1. Mg$_{2}$Sn$_{2}$P$_{3}$As [No. 5], (001)-plane biaxial strain: +1.5%: hybrid DFT (HSE06) mean atomic volume 26.0 Å³ per atom
2. CsAgSe [No. 129]: hybrid DFT (HSE06) mean atomic volume 31.2 Å³ per atom
3. triclinic RuP$_{4}$: r2SCAN+D3(BJ)-ATM mean atomic volume 15.5 Å³ per atom [expt.: volume = 15.44 Å³/atom (diffraction)]
4. BaPtInSn2 [Imm2], +1.6% biaxial strain in the (001) plane: DFT (PBEsol) mean atomic volume 26.8 Å³ per atom
5. LaCu2Ge2 [I4/mmm]: r2SCAN+rVV10+SOC mean atomic volume 17.9 Å³ per atom
6. K$_{2}$MgCdP$_{2}$ [No. 115]: DFT (r2SCAN) mean atomic volume 25.3 Å³ per atom
7. B3N2P [R32]: rev-vdW-DF2 mean atomic volume 12.5 Å³ per atom
8. CdZn$_{3}$S$_{2}$Se$_{2}$ [No. 160]: r2SCAN+rVV10 mean atomic volume 22.2 Å³ per atom
9. MnTe [No. 36], (100)-plane biaxial strain: -1.2%: hybrid DFT (HSE06) mean atomic volume 32.1 Å³ per atom [expt.: unstrained MnTe (P63/mmc): volume = 25.08 Å³/atom (diffraction)]
10. RbKSb2S4 [C2], +1.6% biaxial strain in the (001) plane: DFT (PBEsol) mean atomic volume 31.2 Å³ per atom
11. BiNbO$_{4}$ [No. 36], +0.75% strain applied along the [010] axis: hybrid DFT (HSE06) mean atomic volume 14.0 Å³ per atom [expt.: unstrained BiNbO4 (P-1): volume = 13.55 Å³/atom (diffraction)]
12. Ca4Au4As3P [Fmm2]: DFT (r2SCAN) mean atomic volume 22.3 Å³ per atom
13. TlSbTeO$_{6}$ [No. 149], (0001)-plane biaxial strain: +2%: DFT (PBEsol) mean atomic volume 16.9 Å³ per atom
14. o-MAX TiMo$_{2}$AlC$_{2}$: PET-OMAD-S (machine-learned potential) mean atomic volume 11.9 Å³ per atom
15. YTlSSe [No. 187]: WC mean atomic volume 26.3 Å³ per atom
16. SnS$_{2}$ [No. 139]: DFT-LDA mean atomic volume 19.8 Å³ per atom
17. AlGa$_{3}$P$_{2}$AsSb [No. 25]: HISS mean atomic volume 22.6 Å³ per atom
18. SrMg$_{3}$Pd$_{2}$ [No. 191]: rev-vdW-DF2 mean atomic volume 21.8 Å³ per atom
19. rock-salt InP [Fm-3m]: vdW-DF-C09 mean atomic volume 20.9 Å³ per atom [expt.: InP (F-43m): volume = 25.27 Å³/atom (diffraction)]
20. Ba$_{2}$Ga$_{4}$TeSe$_{7}$ [No. 6]: DFT (r2SCAN) mean atomic volume 30.2 Å³ per atom
21. BaSrZn$_{2}$SiAl [No. 156]: hybrid DFT (HSE06) mean atomic volume 27.4 Å³ per atom
22. K$_{3}$BiSe$_{4}$ [No. 65]: hybrid DFT (HSE06) mean atomic volume 31.6 Å³ per atom
23. CoCN$_{2}$ [No. 194]: DFT (r2SCAN) mean atomic volume 8.8 Å³ per atom
24. KTlSn$_{2}$Br$_{6}$ [No. 146]: SOGGA mean atomic volume 35.8 Å³ per atom
25. ordered InAs$_{0.8}$Sb$_{0.2}$ [No. 119], +0.8% strain applied along the [001] axis: WC mean atomic volume 29.9 Å³ per atom
26. Ca2BiI [R-3m]: optB88-vdW mean atomic volume 35.9 Å³ per atom
27. elpasolite-type NaK$_{2}$GaF$_{6}$ [No. 225]: DFT (PBEsol) mean atomic volume 14.1 Å³ per atom
28. RbNaMg$_{2}$P$_{2}$ [No. 99]: PBEsol+D3(BJ) mean atomic volume 23.1 Å³ per atom
29. Rb$_{6}$ICl$_{5}$ [No. 189]: DFT (r2SCAN) mean atomic volume 38.4 Å³ per atom
30. HfRhNiZn [No. 119]: SCAN mean atomic volume 14.1 Å³ per atom
31. Hf2Ti2O [P4/mmm], -1% uniaxial strain along [110]: PBEsol+U mean atomic volume 16.1 Å³ per atom
32. ordered MgS$_{0.5}$Te$_{0.5}$ [No. 156]: PBEsol+D3(BJ) mean atomic volume 26.6 Å³ per atom